DFT results

* NiAs-type ScTe [P63/mmc]: PBEsol volume 25 Å³ per atom
* Sc3NiCu2 [Cmmm, no. 65], -3% biaxial strain parallel to (001): r²SCAN longest distance from Cu to its first shell of neighbours 2.795 Å, strain normal to the (001) plane 3.235 %
* CoI3 [R-3, no. 148], 6 GPa: vdW-DF-cx calculated band gap 0.0 eV
* LiZrIrNi [F-43m, no. 216]: PBEsol formation energy -0.4 eV per atom
* LaTlO3 [P6_3/mmc, no. 194]: SevenNet-0 (machine-learned potential) elastic constant C44 42.09 GPa, Poisson's ratio (Hill average) 0.343, longitudinal speed of sound in a polycrystal 4.441 km/s, transverse speed of sound in a polycrystal 2.172 km/s, elastic Debye temperature 282.8 K
* Sc2HfAlN [P4/mmm, no. 123]: r²SCAN phonon-limited resistivity at 300 K 26 μΩ cm
* CaAlSiO4F [C2/c, no. 15]: mBEEF volume 11 Å³ per atom; vs lab value: volume = 10.75 Å³/atom (diffraction)
* Rb2LiRhBr6 [P-3m1, no. 164], uniaxial strain ε = +1% along [11-20]: r²SCAN (remark: without LO-TO splitting) highest zone-center phonon 288 cm⁻¹
* germanium(IV) oxide [C2/m, no. 12]: r²SCAN mean electronic relative permittivity 3.827, long-wavelength refractive index (mean over directions) 1.956; vs lab value: GeO2 (P42/mnm): electronic permittivity = 4.4 (along c); GeO2 (hexagonal, P3121): refractive index = 1.71
* NaCl-type magnesium telluride: GAM calculated smallest direct gap 1.605 eV; vs lab value: MgTe (F-43m): band gap = 3.5 eV (quoted in the Experimental column of Table 1)
* In2PbGeTe2 [Cm]: LDA (remark: doubtful: it includes the strain energy of another functional's geometry) energy of mixing from InGeTe and InPbTe in the R-3m structure -2.393 meV/atom
* BaMnGe [P4/nmm, no. 129]: TM magnetic moment 1.2 μB per atom
* MgY2In [Immm, no. 71]: r²SCAN volume 27 Å³ per atom
* Hg2Zn2SeTe3 [P-4m2]: HSE06 formation energy -0.5 eV per atom
* SrCuSi [P4/nmm]: MACE-MPA-0 (machine-learned potential) volume 22 Å³ per atom
* BaZnGa2Al [I-4m2], -1% uniaxial strain along [001]: LDA volume 21 Å³ per atom